Q: What does DFT (r2SCAN) give for WAs (Pnma)?
A: The volume is 16.4 A^3/atom.

Q: What does PET-OMat-S+D3(BJ) (machine-learned potential) give for CuAs2O4 (P42/mbc)?
A: The volume is 15.0 A^3/atom.
When it is measured, the volume is 14.65 Å³/atom (diffraction).

Q: What does SevenNet-0 (machine-learned potential) give for bixbyite-type diiron trioxide?
A: The volume is 10.9 A^3/atom.
Measurements on Fe2O3 (R-3c) find a volume of 10.06 Å³/atom (diffraction).

Q: What does DFT (PBEsol) give for stannite copper zinc tin sulphide (+0.75% [110] uniaxial strain)?
A: The volume is 19.5 A^3/atom.
Experiment gives unstrained Cu2ZnSnS4 (I-4) a volume of 20.02 Å³/atom (293 K, diffraction).

Q: What does DFT (r2SCAN) give for CuAl2O4 (Fd-3m)?
A: The volume is 9.4 A^3/atom.
Experiment gives it a volume of 9.33 Å³/atom (diffraction).

Q: What does MS0 give for Hf3Zr3RuSb2 (P-62m)?
A: The volume is 21.0 A^3/atom.

Task: estimate the optB88-vdW result for TlRhNbLi (F4̄3m).
Answer: volume 16.4 A^3/atom

Task: estimate the EAM (force field) result for Mo₃W₂Al₄ (P3̄m1).
Answer: volume 16.4 A^3/atom

Q: What does PET-OMat-S+D3(BJ) (machine-learned potential) give for xenon (Fm3̄m) (R3̄m starting geometry)?
A: The volume is 62.9 A^3/atom.

Q: What does PET-MAD-S 1.6+D3(BJ) (machine-learned potential) give for 2H-silver aluminium oxide?
A: The volume is 10.9 A^3/atom.
In experiments on it, the volume is 11.09 Å³/atom (diffraction).

Q: What does PET-OMat-S (machine-learned potential) give for C4H7BrINTe2 (Cc) (at 3 GPa)?
A: The volume is 14.4 A^3/atom.

Q: What does MS1 give for SrBi2O6 (P-31m) (+1% uniaxial strain along [11-20])?
A: The volume is 16.5 A^3/atom.
In experiments on unstrained SrBi2O6 (P-31m), the volume is 15.77 Å³/atom (diffraction).

Task: estimate the DFT-LDA result for beryllium selenide (P6₃/mmc).
Answer: volume 14.2 A^3/atom

Q: What does HSE06+D3 give for elemental fluorine (R3̄m) (under an applied pressure of 2 GPa) (remark: doubtful: two programs disagree under rVV10)?
A: The volume is 13.2 A^3/atom.

Q: What does rev-vdW-DF2 give for Sn3S2SeTe3 (R3)?
A: The volume is 27.8 A^3/atom.

Task: estimate the MEAM (force field) result for Ni₅Co (Cmmm).
Answer: volume 11.0 A^3/atom

Q: What does SevenNet-l3i5 (machine-learned potential) give for TmCsS₂ (R3̄m) (+2% biaxial strain parallel to (0001))?
A: The volume is 29.5 A^3/atom.

Task: estimate the hybrid DFT (HSE06) result for Mg₄SiGeO₈ (F4̄3m) (+1.5% biaxial strain parallel to (001)).
Answer: volume 9.9 A^3/atom

Q: What does MACE-MPA-0 (machine-learned potential) give for Sn₂Mg₂PAs₃ (Amm2)?
A: The volume is 27.7 A^3/atom.

Q: What does DFT (PBEsol) give for Mo2NiCuAl4 (Amm2)?
A: The volume is 13.6 A^3/atom.

Q: What does DFT (PBEsol) give for Ni₃PtCo₂Fe₄ (Amm2)?
A: The volume is 11.2 A^3/atom.

Task: estimate the DFT (r2SCAN) result for BiTl₂SbO₈ (Immm).
Answer: volume 13.8 A^3/atom

Task: estimate the DFT (r2SCAN) result for RhRb₃H₆ (Fm3̄m) (under an applied pressure of 6 GPa).
Answer: volume 14.0 A^3/atom

Q: What does MACE-MPA-0 (machine-learned potential) give for InPtNiRu (F4̄3m)?
A: The volume is 15.2 A^3/atom.

Task: estimate the WC result for PtPbO₄ (P2/m).
Answer: volume 12.4 A^3/atom

Q: What does hybrid DFT (HSE06) give for Cu8Ga (I4/mmm)?
A: The volume is 12.3 A^3/atom.

Q: What does PET-OMat-S (machine-learned potential) give for WSnS₄ (Pmma) (remark: doubtful: the cells may differ in a second way, such as a distortion that only some of them made, so their differences needn't come from the stated change)?
A: The volume is 21.7 A^3/atom.

Q: What does MACE-MPA-0 (machine-learned potential) give for ZnLi₂Br₂I₂ (P1)?
A: The volume is 32.9 A^3/atom.

Q: What does rev-vdW-DF2 give for Sb4As2TeS3 (Cm) (-1.6% uniaxial strain along [010])?
A: The volume is 25.8 A^3/atom.

Q: What does r²SCAN+D3(BJ) give for Ga₂IBr (C2/m) (-2.4% biaxial strain parallel to (001))?
A: The volume is 33.4 A^3/atom.

Q: What does DFT (r2SCAN) give for Y₂LaO₄I (P4/mmm)?
A: The volume is 19.2 A^3/atom.

Task: estimate the DFT (PBEsol) result for Al₂GaSb₃ (P3m1).
Answer: volume 28.9 A^3/atom